First-principles data

Crystal & Symmetry & System & measured & Functional & Result \\
\hline
Rb3NbO8 & I-42m & - & a = 7.061, c = 8.063 Å (single crystal, single-crystal X-ray diffraction) & GGA-PBE & cell parameter a 7.182 angstrom; c lattice constant 8.263 angstrom; volumetric mass density 3.719 g cm⁻³; average nearest-neighbor distance 1.895 angstrom \\
Co5Ge2Si3 & C2/m & - & - & GGA-PBEsol & cell parameter a 12.74 angstrom; cell length b 3.858 angstrom; c lattice constant 4.804 angstrom; volumetric mass density 7.857 g cm⁻³; average nearest-neighbor distance 2.347 angstrom; conventional unit-cell parameter β 110.2 ° \\
hcp Ir & - & - & Ir (Fm-3m): density 22.5 g/cm³ (given as specific gravity) & r²SCAN & cell parameter a 2.736 angstrom; c lattice constant 4.430 angstrom; volumetric mass density 22.23 g cm⁻³; average nearest-neighbor distance 2.721 angstrom; shortest Ir–X distance (X in the first shell) 2.721 angstrom; distance from iridium to the furthest atom in its first coordination sphere 2.736 angstrom \\
BaNiSe2 & R-3m & biaxial ε∥ = +2%, (0001) plane & - & GGA-PBEsol & cell parameter a 4.170 angstrom; c lattice constant 19.08 angstrom; volumetric mass density 6.139 g cm⁻³; average nearest-neighbor distance 2.783 angstrom; shortest Ni–X distance (X in the first shell) 2.654 angstrom; distance from nickel to the furthest atom in its first coordination sphere 2.654 angstrom \\
Ni2Ge & P63/mmc & - & a = 3.934, c = 5.056 Å (B8_1) & GGA-PBEsol & cell parameter a 3.974 angstrom; c lattice constant 5.013 angstrom; volumetric mass density 9.202 g cm⁻³; average nearest-neighbor distance 2.365 angstrom; shortest Ge–X distance (X in the first shell) 2.295 angstrom; distance from germanium to the furthest atom in its first coordination sphere 2.615 angstrom \\
Li2Ag4ZnPb & R-3m & biaxial ε∥ = -2.4%, (0001) plane & - & GGA-PBE & cell parameter a 4.514 angstrom; c lattice constant 23.80 angstrom; volumetric mass density 8.515 g cm⁻³; average nearest-neighbor distance 2.715 angstrom; shortest Zn–X distance (X in the first shell) 2.645 angstrom; distance from zinc to the furthest atom in its first coordination sphere 2.736 angstrom \\
Ru2CuAl & Pmn21 & biaxial ε∥ = +1.5%, (001) plane & - & GGA-PBEsol & cell parameter a 4.389 angstrom; cell length b 4.622 angstrom; c lattice constant 5.218 angstrom; volumetric mass density 9.184 g cm⁻³; average nearest-neighbor distance 2.596 angstrom; shortest Cu–X distance (X in the first shell) 2.594 angstrom \\
Cr2SeTe & Amm2 & -2.25% biaxial strain in the (100) plane & - & GGA-PBEsol & cell parameter a 6.204 angstrom; cell length b 3.794 angstrom; c lattice constant 6.431 angstrom; volumetric mass density 6.814 g cm⁻³; average nearest-neighbor distance 2.614 angstrom; shortest Cr–X distance (X in the first shell) 2.571 angstrom \\
BaAg2S2 & P-3m1 & - & a = 4.386, c = 7.194 Å (diffraction) & GGA-PBEsol & cell parameter a 4.300 angstrom; c lattice constant 7.120 angstrom; volumetric mass density 6.076 g cm⁻³; average nearest-neighbor distance 2.708 angstrom \\
CoNi2Cu & P4mm & -3% biaxial strain in the (001) plane & - & GGA-PBE & cell parameter a 2.418 angstrom; c lattice constant 7.424 angstrom; volumetric mass density 9.174 g cm⁻³; average nearest-neighbor distance 2.418 angstrom; shortest Co–X distance (X in the first shell) 2.418 angstrom; distance from cobalt to the furthest atom in its first coordination sphere 2.579 angstrom \\
In2BiF & P4/nmm & -2.4% biaxial strain in the (001) plane & - & PBE+D3(BJ) & cell parameter a 3.975 angstrom; volumetric mass density 7.753 g cm⁻³; average nearest-neighbor distance 2.784 angstrom; shortest F–X distance (X in the first shell) 2.457 angstrom; distance from fluorine to the furthest atom in its first coordination sphere 2.457 angstrom \\
Zr2Mo2C3Si & P63mc & uniaxial strain ε = +1.5% along [1-100] & - & r²SCAN & cell parameter a 3.239 angstrom; c lattice constant 23.03 angstrom; volumetric mass density 7.023 g cm⁻³; average nearest-neighbor distance 2.261 angstrom; shortest Mo–X distance (X in the first shell) 2.162 angstrom; distance from molybdenum to the furthest atom in its first coordination sphere 2.255 angstrom \\
GaAl2N3 & Cm & uniaxial strain ε = +3% along [100] & - & GGA-PBE & cell parameter a 11.92 angstrom; cell length b 3.141 angstrom; c lattice constant 7.420 angstrom; volumetric mass density 4.102 g cm⁻³; average nearest-neighbor distance 1.919 angstrom; shortest Al–X distance (X in the first shell) 1.902 angstrom \\
InGaP2 & P3m1 & biaxial ε∥ = -0.8%, (0001) plane & - & GGA-PBEsol & cell parameter a 3.954 angstrom; c lattice constant 6.619 angstrom; volumetric mass density 4.567 g cm⁻³; average nearest-neighbor distance 2.398 angstrom; shortest Ga–X distance (X in the first shell) 2.353 angstrom; distance from gallium to the furthest atom in its first coordination sphere 2.402 angstrom \\
AlNbRu6 & P4/mmm & +3.6% biaxial strain in the (001) plane & - & r²SCAN & cell parameter a 3.999 angstrom; c lattice constant 7.191 angstrom; volumetric mass density 10.49 g cm⁻³; average nearest-neighbor distance 2.662 angstrom; shortest Nb–X distance (X in the first shell) 2.745 angstrom; distance from niobium to the furthest atom in its first coordination sphere 2.828 angstrom \\
VSnS2Se2 & P3m1 & - & - & r²SCAN+D3(BJ) & cell parameter a 3.575 angstrom; c lattice constant 11.91 angstrom; volumetric mass density 4.932 g cm⁻³; average nearest-neighbor distance 2.518 angstrom; shortest V–X distance (X in the first shell) 2.395 angstrom; distance from vanadium to the furthest atom in its first coordination sphere 2.573 angstrom \\